DFT results

- rock-salt zirconium carbide: PBEsol V/N 12.7 Å³/atom [measured: volume = 12.98 Å³/atom (298 K, diffraction)]
- L12 FeNi3 [Pm-3m], (1 1 1)-oriented surface, thickness t = 6.0 Å: PBEsol work function 5.16 eV
- Ba2O6SnZr [Fm-3m]: GW (G0W0 from PBE) calculated VBM–CBM gap 6.10 eV [measured: BaZr0.5Sn0.5O3 (alloy, Pm-3m): band gap = 4.2 eV (UV-vis diffuse reflectance at room temperature)]
- Ge2Si3 [Cm], neutral Ge vacancy (next to 4 Si), 30-atom cell: LAK net magnetic moment of the simulation cell (spin only) 1.999 μB, largest local spin magnetic moment μ_spin 0.205 μB
- barium calcium tungstate [I4/m], substitutional lanthanum impurity at the barium site (La_Ba), 1 of 6 replaced: PBEsol energy of substitution 0.04 eV
- α-cristobalite GeO2 [P41212], (001) surface, 11.0 Å film: PBE ionization potential (IP) 8.09 eV
- Cr2P3W [P-6m2], neutral antisite tungsten on the chromium sublattice (W_Cr), periodic cell with 24 atoms: r2SCAN near-Fermi-level density of states (DOS, window half-width ≈ 0.4 eV) 0.468 states/eV per atom
- ordered Ga0.2Al0.8P [I-4], (1 0 0)-oriented surface, thickness t = 17.3 Å: PBEsol nearest-neighbor distance averaged over all atoms 2.335 angstrom, slab thickness between the outermost nuclei 16.47 angstrom, minimum interatomic distance 2.276 angstrom